Computed values

With PBE, we obtain for NaZrS2 (#194) a volume of 20.2 Å3/atom. With r2SCAN, we obtain for La10Dy2Al3Sn (#25) a volume of 30.7 Å3/atom. Calculations on ThPb (Fm-3m) with r2SCAN yield a volume of 34.0 Å3/atom. In experiments on ThPb (I41/amd), the volume is 29.15 Å³/atom (diffraction). With r2SCAN, we obtain for ZrPS (#129) a volume of 17.0 Å3/atom. Calculations on MgZrIr2 (#225) with LDA yield a volume of 15.7 Å3/atom. Calculations on β-B2O3 (#36) with PBEsol yield a volume of 7.5 Å3/atom. When B2O3 (P3121) is measured, the volume is 9.05 Å³/atom (diffraction). With r2SCAN+rVV10, we obtain for Cs2NbO3F (#8) a volume of 18.2 Å3/atom. Calculations on ZnV2TeO8 (#81) with r2SCAN yield a volume of 16.8 Å3/atom. With r2SCAN, we obtain for Li4FeSb2 (#129) a volume of 18.8 Å3/atom. With PBEsol, we obtain for BaMg3Cd2 (P6/mmm) a volume of 26.7 Å3/atom. With r2SCAN, we obtain for SrTiSi2O7·3H2O (#1) a volume of 9.8 Å3/atom. Calculations on SrCa2PN (#9) with PBEsol yield a volume of 21.9 Å3/atom. Calculations on γ-Si3N4 (#227) with HSE06 yield a volume of 8.2 Å3/atom. In experiments on Si3N4 (P63/m), the volume is 10.39 Å³/atom (200 K, diffraction). Calculations on AuCdSn (#216) with r2SCAN yield a volume of 23.4 Å3/atom. Calculations on chalcopyrite CuGaTe2 with r2SCAN+rVV10 yield a volume of 26.9 Å3/atom. Calculations on LiZn4As3 (Ibca) with r2SCAN yield a volume of 19.2 Å3/atom.